DFT results

Bi2O2Se (I4/mmm) (-3% biaxial strain in the (110) plane) was studied in PBEsol+D3, where its volume per atom equals 17.7 Å^3/atom. Experimentally, unstrained Bi2O2Se (I4/mmm) has a volume of 18.49 Å³/atom (diffraction).

Within HISS, Sr<sub>2</sub>LuWO<sub>6</sub> (C2/m) (remark: doubtful: the cells may be in different spin or electronic states, so their differences needn't come from the stated change) is found to have a mean density of states in a window of roughly ±0.2 eV centred on E<sub>F</sub> of 0.233 states/eV per atom.